As5Ga7P2 (R3m, #160) by r²SCAN+D3(BJ)-ATM => calculated smallest direct gap 1.322 eV
AlGa2N4Y (Pmm2, #25) by DFT (PBEsol) => S-wave velocity of the polycrystalline material 3.382 km/s, elastic Debye temperature θD 486.9 K
ordered Sc0.5In0.5N (R-3m, #166) by PET-OMAD-S (machine-learned potential) => bulk modulus B0 178 GPa
Hf4CN (Cmmm) by DFT (PBEsol) => near-Fermi-level density of states (DOS, window half-width ≈ 0.2 eV) 0.487 states/eV per atom, Voigt–Reuss–Hill shear modulus 105.6 GPa, aggregate Young's modulus Y (VRH) 268.6 GPa, Poisson's ratio (Hill) 0.272, longitudinal acoustic velocity (polycrystalline average) 5.056 km/s, S-wave velocity of the polycrystalline material 2.828 km/s
Pb4Cd2Se5S (C2/m) by SevenNet-0 (machine-learned potential) => mean atomic volume 27 Å3/atom
Pb7Sn3 (C2/m, #12) by DFT (PBEsol) => min. optical phonon freq. at Γ (imag. as negative) 23.95 cm^-1
CaGaTiZn (F-43m, #216) by MACE-MPA-0 (machine-learned potential) (remark: without LO-TO splitting) => highest-frequency Γ mode without LO–TO splitting 235 cm^-1
Si2Ti2W (P4/mbm, #127) by DFT (r2SCAN) => electrical resistivity at 300 K 32 μΩ-cm
Al3HfInV2 (Fmm2, #42) by DFT (LDA) (remark: doubtful: it includes the strain energy of another functional's geometry) => energy relative to the composition-weighted average of HfV2In4 and HfV2Al4 in their I4/mmm forms 16.30 meV atom⁻¹
NbRh3 (Pm-3m), +3% biaxial strain in the (110) plane by WC => near-Fermi-level density of states (DOS, window half-width ≈ 0.2 eV) 0.630 states/eV per atom, mean Fermi velocity ⟨vF⟩ 4.805 10⁵ m/s, elastic strain energy 42.68 meV atom⁻¹, mean in-plane stress σ∥ (positive = tensile) 15.13 GPa
Hg3STe2 (Cmc2_1, #36) by r²SCAN+rVV10 => mean atomic volume 31 Å3/atom
antiperovskite Mg3NAs (Pm-3m), at 2.5 GPa by LAK => mean atomic volume 14 Å3/atom
Se2Zr (I-42d, #122) by DFT (PBEsol) => density 4.403 g/cm3, average distance from each atom to its closest neighbor 2.527 angstrom, cell parameter a 5.838 angstrom, c-axis lattice parameter 11.03 angstrom, average of the 4 shortest interatomic distances from the Zr site 2.527 angstrom [observed: Se2Zr (hexagonal, P-3m1): density = 5.48 g/cm³]
VW (Fd-3m, #227), (111) in-plane biaxial strain of -0.75% by hybrid DFT (HSE06) => mean atomic volume 15 Å3/atom
Au3Br6CsK2 (C2/m, #12) by DFT (PBEsol) => mean atomic volume 47 Å3/atom
BiCdGaTe (R3m, #160) by DFT (r2SCAN) => E_f -0.3 eV atom⁻¹
Sc2CuSi2 (P4/mbm) by SCAN => E_f -0.7 eV atom⁻¹
Sr2P (I41/amd) by optB88-vdW (remark: doubtful: it includes the strain energy of another functional's geometry) => E_f -0.9 eV atom⁻¹
Pb3SeSn2Te4 (I4mm, #107), +2.4% strain along [100], no Poisson relaxation by DFT (r2SCAN) => calculated bandgap 0.3 eV
Sn2O3 (R-3) by DFT (r2SCAN) => mean atomic volume 18 Å3/atom
Ba2Mg (I4/mmm, #139), same cell size and shape as Ba2Al by DFT (LDA) (remark: doubtful: it relaxed to a cell whose proportions differ from the given one's by over 8%) => min. optical phonon freq. at Γ (imag. as negative) 77.14 cm^-1
F8MgNbO2V (Cm, #8) by r²SCAN+D3(BJ) => min. optical phonon freq. at Γ (imag. as negative) 42.45 cm^-1
AsF6O2P (P-1, #2) by HSE06+D3(BJ) (remark: without LO-TO splitting) => highest-frequency Γ mode without LO–TO splitting 1231 cm^-1
half-Heusler GePdTi, (110) in-plane biaxial strain of +0.75% by DFT (LDA) => mean atomic volume 17 Å3/atom [observed: unstrained GePdTi (P-62m): volume = 15.52 Å³/atom (293 K, diffraction)]
Ni5PtSn2 (I4/mmm, #139) by DFT (r2SCAN) => cell parameter a 5.365 angstrom, c-axis lattice parameter 7.383 angstrom, density 11.34 g/cm3, average distance from each atom to its closest neighbor 2.647 angstrom
Ni2Sc2Si (Immm, #71), (001) in-plane biaxial strain of -1.5% by DFT (r2SCAN) => near-Fermi-level density of states (DOS, window half-width ≈ 0.2 eV) 0.753 states/eV per atom, elastic strain energy 5.841 meV atom⁻¹, mean in-plane stress σ∥ (positive = tensile) -4.108 GPa
Be2SnSiP4 (I-4) by optB86b-vdW => CBM effective mass 0.32 m_0
ordered InSbSe0.5S0.5Te2 (Cm, #8) by HSE06+D3(BJ) => calculated bandgap 0.4 eV
AsIMgSr (R-3m, #166) by r²SCAN+rVV10 => calculated bandgap 2.1 eV
Br2Cl4Cs2Mn (I4/mmm, #139) by MN15-L (remark: doubtful) => reciprocal of the direction-averaged inverse hole effective mass 1.815 m_0
ordered MgGe2Te0.5SSe1.5 (Cm, #8) by DFT (LDA) (remark: doubtful: it includes the strain energy of another functional's geometry) => E_f -0.6 eV atom⁻¹
Ga2TaV (Amm2, #38), (001) in-plane biaxial strain of +0.8% by DFT (r2SCAN) => min. optical phonon freq. at Γ (imag. as negative) 70.33 cm^-1